Crystal & Symmetry & Case & experiment & Theory & Atomic volume [Å³/atom] \\
\hline
BiAsSe4 & Cm & - & - & SCAN & 27.1 \\
In₄S₂SeTe & Pm & - & - & PBEsol & 26.0 \\
Y$_{2}$GeSnO$_{7}$ & Cm & -0.75% biaxial strain in the (010) plane & - & PET-OMat-S (machine-learned potential) & 15.2 \\
octalithium stannate & R$\bar{3}$ & - & volume = 8.77 Å³/atom (diffraction) & PET-OMat-S+D3(BJ) (machine-learned potential) & 8.6 \\
sodium thioantimonate(III) & R3c & - & - & PET-OMAD-S (machine-learned potential) & 22.5 \\
iron ditelluride & P$\bar{3}$m1 & - & FeTe2 (Pnnm): volume = 21.44 Å³/atom (diffraction) & LDA & 22.3 \\
VZrC$_{2}$ & P4/mmm & - & - & SevenNet-l3i5 (machine-learned potential) & 11.3 \\
In$_{2}$AsSb & P3m1 & - & - & PBEsol & 31.4 \\
CrTiCSi & R3m & -1.5% uniaxial strain along [0001] & - & MACE-MPA-0 (machine-learned potential) & 11.8 \\
PbZnSnSe4 & I-4 & +2% uniaxial strain along [001] & - & r2SCAN & 31.8 \\
Pb2FeNbO6 & Fm-3m & spins ferromagnetic & - & PBEsol & 11.8 \\
Zn$_{2}$GeSiN$_{4}$ & P2$_{1}$ & -2% uniaxial strain along [100] & - & PBE & 11.0 \\
Al$_{2}$PAs & P3m1 & -0.75% biaxial strain in the (0001) plane & - & GFN1-xTB (tight binding) & 21.3 \\
NbWSn2S8 & Cm & - & - & PBE+D3(BJ) & 20.4 \\
Sn$_{5}$GeSi$_{10}$ & P2 & +2% biaxial strain in the (100) plane & - & PET-MAD-S 1.6 (machine-learned potential) & 25.0 \\
La4Se3S2O2 & Amm2 & at 1 GPa & - & MACE-MPA-0 (machine-learned potential) & 24.4 \\
Al$_{2}$Ga$_{3}$ScN$_{6}$ & Cm & - & - & PET-OMat-S (machine-learned potential) & 11.8 \\
PbCdS2 & P3m1 & - & - & PBEsol & 29.1 \\
Mo$_{3}$Sb$_{2}$ & R$\bar{3}$m & at 6 GPa & - & PBE & 18.9 \\
Sn$_{2}$CuAg$_{5}$ & Pmm2 & +1.5% biaxial strain in the (001) plane & - & MACE-MPA-0 (machine-learned potential) & 18.9 \\
In$_{2}$PAs & P3m1 & - & - & GFN1-xTB (tight binding) & 27.2 \\
Al$_{8}$Fe$_{4}$Y & I4/mmm & -1.6% biaxial strain in the (001) plane & - & PBEsol & 13.8 \\
w-boron nitride & P6$_{3}$mc & -2.4% uniaxial strain along [1-100] & unstrained BN (F-43m): volume = 5.91 Å³/atom (diffraction) & PET-OMAD-S (machine-learned potential) & 5.8 \\
antifluorite magnesium silicide & - & - & volume = 21.34 Å³/atom (diffraction) & SevenNet-0 (machine-learned potential) & 21.5 \\
CdSnO$_{2}$ & P4mm & - & - & LDA & 17.5 \\
Ho$_{3}$LaN$_{4}$ & Pm$\bar{3}$m & - & - & PBEsol & 15.1 \\
MgCdZn2O4 & P4mm & - & - & rev-vdW-DF2 & 11.7 \\
Tl$_{3}$Ge & P6$_{3}$/mmc & - & - & LDA & 25.0 \\
Al$_{2}$GaAsSb$_{2}$ & P3m1 & -1% biaxial strain in the (11-20) plane & - & PBE & 27.5 \\
AlInSc$_{5}$N$_{7}$ & Cm & -1.6% biaxial strain in the (001) plane & - & PBEsol & 10.8 \\
ZrHfPb$_{2}$O$_{6}$ & R3m & at 1.5 GPa & - & PBE & 14.7 \\
hafnium silicon selenide & P4/nmm & -2% biaxial strain in the (001) plane & unstrained HfSiSe (P4/nmm): volume = 18.27 Å³/atom (diffraction) & PBEsol & 17.2 \\